At the PBE0 level, LiLuHf3Si4O16 (P1, triclinic) shows a ΔH_f of -3.2 eV atom⁻¹.
According to r²SCAN, CuBO3 (R-3c, rhombohedral) has a volume of 8 Å³/atom.
According to r²SCAN, NiPd5In2 (P4/mmm, tetragonal) has a maximum magnetic moment on an individual atom of 0.88 μB, a magnetization of 0.00 T, an absolute value of the spin polarization at E_F of 0.00 % and an energy of the lowest non-ferromagnetic order relative to the ferromagnetic state of -65 meV per magnetic atom.
According to r2SCAN+U, Ni2V2O7 (C2/c, monoclinic) has a G-modulus of 35 GPa and an elastic modulus (E) of 93 GPa.
At the r2SCAN+DMFT at 600 K with a fixed double counting, paramagnetic level, Pd2CoSb (Fm-3m, cubic) (double counting: fixed, bands: r2scan, kelvin: 600) shows an E_g (DMFT, paramagnetic) of 0.0 eV, a maximum persistent local magnetic moment along one axis in the paramagnetic state (DMFT) of 1.40 μB and a largest instantaneous local magnetic moment along one axis from DMFT of 1.76 μB.
According to r2SCAN+rVV10, Cr2ZrGeS6 (Fdd2) has a K_0 of 60 GPa.
At the r2SCAN+rVV10 level, the Cu2ZnFeAl3Te8 (001) surface (P-421m, tetragonal) shows a surface energy of 0.4 J m⁻².
At the r2SCAN+rVV10 level, ZnCr2ZrSe6 (Cm) shows a volume of 23 Å³/atom.
At the r²SCAN level, Co4Ni4Pd (I4/mmm) shows a volume of 11 Å³/atom.
According to r2SCAN+U, ZrTiO3 (P21) has a maximum magnetic moment on an individual atom of 0.44 μB and a magnetization of 0.00 T.
According to r2SCAN+rVV10, Bi2PdHfO6 (P21/c, monoclinic) has a ΔH_f of -1.9 eV atom⁻¹.
According to r²SCAN, FeB3 (Pmn21) has a ΔH_f of -0.1 eV atom⁻¹.
According to a test of r2SCAN's magnetic order (no splitting calculated), Cu3(PO4)2 (P21/c, monoclinic) has a mean altermagnetic spin-splitting energy calculated with the HSE06 hybrid functional of 0.000 eV.
According to r²SCAN, TiFeBe4 (P63mc, hexagonal) has a computed bandgap energy of 0.3 eV.
According to r2SCAN+rVV10, Zn3TeSe2O4 (P21/c, monoclinic) has a ΔH_f of -1.1 eV atom⁻¹.
At the r2SCAN+rVV10 level, the (001) surface of Cu(SCN)2 (P-1) shows a surface energy of 0.1 J m⁻².
At the r²SCAN level, Mn3RhH (P-4m2, tetragonal) shows a ρ of 7.64 g/cc, an energy above the convex hull of competing phases of 50 meV per atom, an atomization energy per atom of 3.71 eV atom⁻¹ and a D(E_F) of 0.49 per eV per atom.
According to PBEsol, Li4Ga3AlGe4 (P-4m2, tetragonal) has a net magnetic moment μ of 0.0 μB per atom.
At the r²SCAN level, Mo2SiO5 (I41/amd, tetragonal) shows a ρ of 5.04 g/cc, an energy above the convex hull of competing phases of 118 meV per atom and an atomization energy per atom of 5.97 eV atom⁻¹.
Measurements on Tl2CaO4 (Cmcm) find a volume of 13.72 Å³/atom (diffraction). At the r²SCAN level, Tl2CaO4 (Cmcm, orthorhombic) shows a volume of 14 Å³/atom.
At the HSE06 level, SbB2O2F5 (P1, triclinic) shows a computed bandgap energy of 6.9 eV.
According to r2SCAN+rVV10, Sn2SiTe6 (Cm, monoclinic) has a ρ of 5.82 g/cc, an energy above the convex hull of competing phases of 43 meV per atom, an atomization energy per atom of 3.10 eV atom⁻¹ and a D(E_F) of 0.30 per eV per atom.
According to r²SCAN, SrCrSnAs2 (Pbcm, orthorhombic) (remark: the magnetic order is undecided) has a maximum magnetic moment on an individual atom of 3.06 μB, a magnetization of 0.00 T, an absolute value of the spin polarization at E_F of 0.00 % and an energy of the lowest non-ferromagnetic order relative to the ferromagnetic state of -1 meV per magnetic atom.
At the r2SCAN+U+rVV10 level, NiNbF8 (P-1, triclinic) shows a ρ of 3.98 g/cc and an energy above the convex hull of competing phases of 17 meV per atom.
At the r2SCAN+DMFT at 600 K with a fixed double counting, paramagnetic level, Nb2Mn (Cmmm, orthorhombic) (double counting: fixed, bands: r2scan, kelvin: 600) shows an E_g (DMFT, paramagnetic) of 0.0 eV, a maximum persistent local magnetic moment along one axis in the paramagnetic state (DMFT) of 1.05 μB and a largest instantaneous local magnetic moment along one axis from DMFT of 2.36 μB.
According to r2SCAN+U, GaTi3O6 (Pmma, orthorhombic) has a net magnetic moment μ of 0.0 μB per atom.
At the r²SCAN level, Sc4B (Cmcm) shows a maximum magnetic moment on an individual atom of 0.61 μB, a magnetization of 0.00 T, an absolute value of the spin polarization at E_F of 0.00 % and an energy of the lowest non-ferromagnetic order relative to the ferromagnetic state of -24 meV per magnetic atom.
At the r²SCAN level, InRhTiO5 (R3m) shows a ΔH_f of -1.9 eV atom⁻¹.
At the r²SCAN level, Ti3SiO (Cmcm, orthorhombic) shows a net magnetic moment μ of 0.0 μB per atom.
According to r2SCAN+U, MgNiSi2O6 (P21/c, monoclinic) has a ρ of 3.78 g/cc and an energy above the convex hull of competing phases of 10 meV per atom.
At the r²SCAN level, the LaHg2 (10-11) surface (P6/mmm, hexagonal) shows an E_vac − E_F of 3.3 eV.
According to r²SCAN, V3Tc3MnRu (R-3m) has a net magnetic moment μ of 0.4 μB per atom.